Computed values

r²SCAN predicts that BiZn2VO6 (space group P-1) has a theoretical E_g^dir of 3.02 eV. Experimentally, it has a band gap of 2.4 eV (powder, diffuse reflectance).
HSE06 gives Ag1 Ga1 O8 Se2 (space group C2/m) a theoretical E_g^dir of 3.52 eV, a density of 4.51 g/cm3 and a decomposition energy ΔE_d (compound minus competing phases) of -4 meV/atom.
HSE06 predicts that As3 In5 Sn1 Te1 (space group P1) has a theoretical E_g^dir of 0.30 eV.
HSE06 predicts that verbeekite (PdSe2) has a theoretical E_g^dir of 0.75 eV.
HSE06 gives Ba1 Mg1 P2 Sr1 (space group Cmc21) a theoretical E_g^dir of 1.83 eV.
HSE06 predicts that NaBiO3 (space group Pnma) has a theoretical E_g^dir of 1.48 eV.
HSE06+D3 gives enargite-type Cu3PS4 a theoretical E_g^dir of 2.65 eV, a density of 4.33 g/cm3 and a decomposition energy ΔE_d (compound minus competing phases) of -119 meV/atom.
r²SCANh gives Cs2W(O2)4 (space group P21/c) a theoretical E_g^dir of 3.88 eV, a theoretical E_g^SOC of 3.82 eV, a density of 4.80 g/cm3 and a decomposition energy ΔE_d (compound minus competing phases) of 286 meV/atom.
HSE06 gives Bi1 S3 Sc1 (space group Pnma) a theoretical E_g^dir of 2.24 eV.
HSE06 gives Bi1 I1 O2 Sr1 (space group Cmcm) a theoretical E_g^dir of 4.29 eV.
HSE06 predicts that Ca4 Hf4 O11 (space group Pm) has a theoretical E_g^dir of 1.52 eV.
HSE06 gives M'-LuTaO4 (space group P2/c) a theoretical E_g^dir of 6.10 eV and a theoretical E_g^SOC of 5.72 eV.